Simulation summary

crystal, space group, system, method, average volume per atom [Å^3/atom], experimental value
ordered Sr0.5Ca0.5Cl2, #123, -, PET-OMat-S (machine-learned potential), 27, -
sodium zinc antimonide, #194, -, DFT-r2SCAN, 26, NaZnSb (P4/nmm): volume 24.61 Å³/atom (diffraction)
ScZnAlO4, #160, -1.2% uniaxial strain parallel to [0001], MACE-MPA-0 (machine-learned potential), 11, -
TaGe, P-6m2, -, HSE12s+SOC, 17, -